{"compound": "trigonal SrZrSeO6", "space_group": "P312", "method": "OFR2", "theoretical minimum direct energy gap [eV]": 2.097}
{"compound": "Ruddlesden-Popper Ba2ZrO4", "system": "[100] axis strained uniaxially by +1%", "method": "HSE06", "theoretical minimum direct energy gap [eV]": 4.724}
{"compound": "trigonal CdHgZn2Te4", "space_group": "P3m1", "method": "evGW0@PBEsol", "theoretical minimum direct energy gap [eV]": 0.962}
{"compound": "cubic VMnAl2", "space_group": "F-43m", "system": "[110] axis strained uniaxially by -1%", "method": "HISS", "theoretical minimum direct energy gap [eV]": 0.491, "strain energy [meV per atom]": -3.625, "applied uniaxial stress (σ > 0 for tension) [GPa]": 3.378}
{"compound": "cubic antiperovskite Ca3GeO", "space_group": "Pm-3m", "system": "at 2 gigapascals", "method": "BLYP", "remark": "doubtful: the gap is so narrow that the bands may be crossed or inverted", "theoretical minimum direct energy gap [eV]": 0.025, "lab value": "Ca3GeO (Imma): optical gap = 0.8 eV (from a Tauc plot for a direct gap, at room temperature, by diffuse reflectance, on a pressed powder)"}
{"compound": "tetragonal BeAg2SnS4", "space_group": "I-42m", "method": "HSE06", "theoretical minimum direct energy gap [eV]": 1.513}
{"compound": "triclinic BiS2 (bismuth disulfide)", "space_group": "P-1", "method": "PBEsol+D3(BJ)", "theoretical minimum direct energy gap [eV]": 1.122}
{"compound": "orthorhombic Cs2PdSe2", "space_group": "Immm", "method": "HSE06", "theoretical minimum direct energy gap [eV]": 2.362}
{"compound": "rhombohedral ZrSe2 (zirconium diselenide)", "space_group": "R-3m", "system": "lattice parameters set to ZrS2 values", "method": "TASK", "theoretical minimum direct energy gap [eV]": 1.497, "lab value": "unstrained ZrSe2 (P-3m1): smallest direct gap = 1.61 eV"}
{"compound": "orthorhombic ordered Cs0.5Rb0.5Te", "space_group": "Pmc2_1", "method": "MGGAC", "theoretical minimum direct energy gap [eV]": 1.866}
{"compound": "tetragonal Cs2AsCl5", "space_group": "I4mm", "method": "M06-SX", "theoretical minimum direct energy gap [eV]": 4.660}
{"compound": "CaPb4Se3S2", "space_group": "Cm", "method": "sX-LDA", "theoretical minimum direct energy gap [eV]": 1.277}
{"compound": "LiZnCl3", "space_group": "Cmc21", "method": "r2SCAN+D3(BJ)", "theoretical minimum direct energy gap [eV]": 5.015}
{"compound": "monoclinic LaAlTe2", "space_group": "Pm", "system": "[001] axis strained uniaxially by -1.2%", "method": "HSE06", "theoretical minimum direct energy gap [eV]": 0.891, "strain energy [meV per atom]": 1.249, "applied uniaxial stress (σ > 0 for tension) [GPa]": -1.173}
{"compound": "rhombohedral ZnHfO3", "space_group": "R3c", "system": "[1-100] axis strained uniaxially by +1.5%", "method": "HISS", "theoretical minimum direct energy gap [eV]": 6.288}
{"compound": "monoclinic CuCdGaS3", "space_group": "Cm", "method": "PBE0", "theoretical minimum direct energy gap [eV]": 2.114}
{"compound": "monoclinic InScGe2O7", "space_group": "C2", "method": "r2SCAN50", "theoretical minimum direct energy gap [eV]": 8.277}
{"compound": "double perovskite LiBa2ReO6", "space_group": "Fm-3m", "method": "DSH", "theoretical minimum direct energy gap [eV]": 4.031}
{"compound": "rhombohedral GaAl2B2As5", "space_group": "R3m", "method": "PBE0-1/3", "theoretical minimum direct energy gap [eV]": 2.352}
{"compound": "rhombohedral KCuCl2", "space_group": "R-3m", "system": "(0001) biaxial strain, ε = +2%", "method": "B1WC", "theoretical minimum direct energy gap [eV]": 4.971}
{"compound": "tetragonal KNa2CuO2", "space_group": "I4/mmm", "method": "WC", "theoretical minimum direct energy gap [eV]": 2.119}
{"compound": "2H-silicon carbide", "system": "strained +4.5% in shear between [1-100] and [11-20]", "method": "TM", "theoretical minimum direct energy gap [eV]": 3.789, "lab value": "unstrained SiC (cubic, F-43m): smallest direct gap = 6.0 eV (300 K)"}
{"compound": "rhombohedral MgHfN2", "space_group": "R-3m", "system": "[0001] axis strained uniaxially by -1%", "method": "PBEsol", "theoretical minimum direct energy gap [eV]": 2.343}
{"compound": "orthorhombic LuScIn2N4", "space_group": "Cmmm", "method": "HSE06", "theoretical minimum direct energy gap [eV]": 1.252}